| Crystal | Symmetry | Case | Functional | Result | experiment |
|---|---|---|---|---|---|
| BiSbS₃ | #160 | 2D form, thickness of 2 layers | PBE+D3(BJ) | computed minimum direct band gap 0.623 eV | - |
| Hf₂ZrCN | #160 | - | SevenNet-0 (machine-learned potential) | VRH shear modulus G 55.59 GPa; modulus of elasticity (Hill average) 151.1 GPa; elastic modulus C11 292.4 GPa; elastic modulus C12 137.1 GPa; elastic modulus C13 126.4 GPa; elastic modulus C33 252.1 GPa | - |
| Sc₄C₃N | #221 | - | PBEsol | heat of formation -0.64 eV per atom | - |
| aluminum tantalate | #13 | - | PBEsol | volume per atom 10.1 Å3/atom | AlTaO4 (C2/m): volume = 11.73 Å³/atom (diffraction) |